Calculated properties

magnesium mercury telluride MgHgTe2 [No. 38] by MS2 → E − E(I-42d ordering) -2.317 meV per atom
MnCo2PtNi4 [P4/mmm] by PBEsol → volume per atom 11.2 A^3/atom
Cu7S5SeTe [No. 160] by PET-OMat-S (machine-learned potential) → volume per atom 19.0 A^3/atom
C4H6N4O3S2 [No. 2], pressurized to 1 GPa by HSE06+D3 → cell parameter a 5.182 Å, b-axis length 8.755 Å, lattice parameter c 9.112 Å, crystallographic density Dx 1.918 g cm⁻³, average nearest-neighbor distance 1.219 Å, minimum first-shell coordination distance d_min of H 1.020 Å; vs expt.: C4H6N4O3S2 (P-1): a = 5.282, b = 8.929, c = 9.352 Å (single crystal, 100 K, single-crystal X-ray diffraction, on the paper's own axes)